Simulation summary

IrPd2 (space group I4/mmm); mBEEF; DOS within ~0.2 eV of EF: 1.559 states/eV per atom; mean magnitude of the group velocity on the Fermi surface: 3.519 10⁵ m/s
CoNi (space group Pmma), at 10 GPa; HSE12; DOS within ~0.2 eV of EF: 0.372 states/eV per atom; spin polarisation in the vicinity of the Fermi level: -50.33 %; max. atomic spin moment ms: 2.165 μ_B; vs experimental value: CoNi (alloy, Fm-3m) at ambient pressure: ordered moment 1.8 μB (for Co, neutron diffuse scattering)
Ti4Au3 (space group I4/mmm); GAM; DOS within ~0.2 eV of EF: 0.656 states/eV per atom
CeRuAsO (space group P4/nmm); PBEsol; DOS within ~0.2 eV of EF: 1.236 states/eV per atom; spin polarisation in the vicinity of the Fermi level: 65.17 %; arithmetic mean of the Voigt and Reuss shear moduli: 66.38 GPa; Young's modulus (Voigt–Reuss–Hill average): 168.2 GPa; elastic modulus C11: 236.2 GPa; elastic modulus C12: 93.21 GPa
CoPtNi2Al4 (space group I4mm); PBEsol+SOC; DOS within ~0.2 eV of EF: 0.603 states/eV per atom
Ca3Cu2O5 (space group Immm); MS1; DOS within ~0.2 eV of EF: 0.226 states/eV per atom
Al2Co5Ni (space group I4/mmm), on the lattice of Fe2Co5Ni; r2SCAN; DOS within ~0.2 eV of EF: 0.492 states/eV per atom; spin polarisation in the vicinity of the Fermi level: -61.72 %; max. atomic spin moment ms: 1.551 μ_B; orbital magnetic moment of the most magnetic element: 0.060 μ_B
Sc5BiTe4 (space group Immm); r2SCAN; DOS within ~0.2 eV of EF: 0.677 states/eV per atom